DFT (r2SCAN) run on BaLiAgGeSe4 [I-4], Ga-for-Ge substitution (GaGe), substitution level 1/4 finished: lattice constant a = 7.078 Å, lattice constant c = 8.358 Å, mean distance from the doped site to its 4 nearest neighbours = 2.398 Å, change in volume per atom = -0.617 %
DFT (PBEsol) run on SrCa2F6 [P-3m1] finished: lattice constant a = 3.921 Å, lattice constant c = 9.566 Å, density = 3.674 g/cm³, mean distance to the nearest neighbour = 2.349 Å, shortest distance between two atoms = 2.310 Å
DFT (PBEsol) run on NiAs-type TiAs [P63/mmc], Co substituting for Ti, under -0.8% of biaxial strain in the (0001) plane, 1 in 18 finished: lattice constant a = 3.583 Å, lattice constant c = 6.057 Å, mean distance from the doped site to its 6 nearest neighbours = 2.463 Å, change in volume per atom = -0.901 %
DFT (PBEsol) run on MgCd2ZnO4 [P3m1], Li substituting for Mg, 1 in 4 finished: lattice constant a = 3.381 Å, lattice constant c = 11.23 Å, mean distance from the doped site to its 4 nearest neighbours = 2.053 Å, change in volume per atom = -0.585 %
DFT (PBEsol) run on Si, P substitutional (PSi), 6.25% P-doped finished: lattice constant a = 5.409 Å, mean distance from the doped site to its 4 nearest neighbours = 2.356 Å, change in volume per atom = -1.434 %
DFT (PBE) run on KHInBP2O9 [P-1] finished: lattice constant a = 5.352 Å, lattice constant b = 8.454 Å, lattice constant c = 8.495 Å, density = 3.265 g/cm³, mean distance to the nearest neighbour = 1.574 Å, mean distance from K to its 10 nearest neighbours = 3.011 Å
DFT (PBEsol) run on rock salt CaS finished: lattice constant a = 5.641 Å [lab value: a = 5.67 Å (rocksalt, 298 K)]
r²SCAN+D3(BJ) run on InSb3Te6 [R3m], I-for-Te substitution (ITe) (site 2 of 6), substitution level 1/24 finished: lattice constant a = 4.279 Å, lattice constant c = 62.03 Å, mean distance from the doped site to its 3 nearest neighbours = 3.214 Å, change in volume per atom = 1.400 %
DFT (PBEsol) run on CoNi3Si8 [Cmmm] finished: lattice constant a = 7.585 Å, lattice constant b = 10.72 Å, lattice constant c = 3.798 Å
DFT-LDA run on Ge3Si2 [Cm] finished: lattice constant a = 20.33 Å, lattice constant b = 3.917 Å, lattice constant c = 5.532 Å, density = 4.295 g/cm³, mean distance to the nearest neighbour = 2.376 Å, β of the conventional cell = 105.8 °
DFT (PBE) run on WMoSi4, (100) film, about 8 Å thick ({001} on the underlying tetragonal axes) finished: lattice constant a = 3.222 Å, lattice constant b = 6.443 Å, mean distance to the nearest neighbour = 2.549 Å, height between the outermost atoms = 6.350 Å
DFT (PBE) run on Mg4SiGe [P4/mmm], Bi substituting for Mg, 1 in 16 finished: lattice constant a = 4.558 Å, lattice constant c = 6.458 Å, mean distance from the doped site to its 4 nearest neighbours = 2.896 Å, change in volume per atom = 3.052 %
PBE+D3(BJ) run on BiSbSeTe2 [P21/m] finished: lattice constant a = 7.386 Å, lattice constant b = 4.261 Å, lattice constant c = 10.15 Å, density = 7.128 g/cm³, mean distance to the nearest neighbour = 2.902 Å, β of the conventional cell = 104.1 °
DFT (PBEsol) run on Ga3SbS4 [I4/mmm], Mn-for-Sb substitution (MnSb), substitution level 1/4 finished: lattice constant a = 5.310 Å, lattice constant c = 10.60 Å, mean distance from the doped site to its 6 nearest neighbours = 2.501 Å, change in volume per atom = -3.175 %
DFT (PBEsol) run on LiGaS2 [P-3m1] finished: lattice constant a = 3.515 Å, lattice constant c = 6.024 Å
DFT (PBEsol) run on 3C-SiC [F-43m], N-for-C substitution (NC), substitution level 1/27 finished: lattice constant a = 4.351 Å, mean distance from the doped site to its 4 nearest neighbours = 1.912 Å, change in volume per atom = -0.526 %
DFT (PBEsol) run on TiO [P-62m], Pb-for-Ti substitution (PbTi) (6-fold site), 16.7% Pb-doped finished: lattice constant a = 5.024 Å, lattice constant c = 3.218 Å, mean distance from the doped site to its 6 nearest neighbours = 2.493 Å, change in volume per atom = 16.50 %
DFT (r2SCAN) run on Ta2CN [P4/mmm] finished: lattice constant a = 3.131 Å, lattice constant c = 4.430 Å, density = 14.83 g/cm³, mean distance to the nearest neighbour = 2.214 Å, mean distance from Ta to its 6 nearest neighbours = 2.214 Å
DFT (PBE) run on LaBiAl2O6 [I-42m] finished: lattice constant a = 5.377 Å, lattice constant c = 7.693 Å, density = 7.435 g/cm³, mean distance to the nearest neighbour = 2.039 Å, shortest distance between two atoms = 1.923 Å
DFT (r2SCAN) run on Hg2ZnTe3 [P1] finished: lattice constant a = 4.527 Å, lattice constant b = 7.870 Å, lattice constant c = 11.99 Å
DFT (r2SCAN) run on ZrSe2 [P21/c], Ta-for-Zr substitution (TaZr), 25% Ta-doped finished: lattice constant a = 6.374 Å, lattice constant b = 6.691 Å, lattice constant c = 6.580 Å, mean distance from the doped site to its 7 nearest neighbours = 2.671 Å, change in volume per atom = -3.110 %
DFT (PBEsol) run on Hf3ZrSi4Se2S2 [Cm] finished: lattice constant a = 7.045 Å, lattice constant b = 7.045 Å, lattice constant c = 8.965 Å
DFT (PBE) run on TaB2 [Cmmm] finished: lattice constant a = 3.102 Å, lattice constant b = 5.368 Å, lattice constant c = 3.327 Å, density = 12.14 g/cm³, mean distance to the nearest neighbour = 2.007 Å, mean distance from Ta to its 12 nearest neighbours = 2.444 Å [lab value: TaB2 (P6/mmm): density = 12.6 g/cm³ (298 K)]
DFT (PBE) run on rock salt ScN finished: lattice constant a = 4.518 Å, density = 4.246 g/cm³, mean distance to the nearest neighbour = 2.259 Å, shortest distance between two atoms = 2.259 Å [lab value: a = 4.44 Å (diffraction), density = 4.21 g/cm³ (B1)]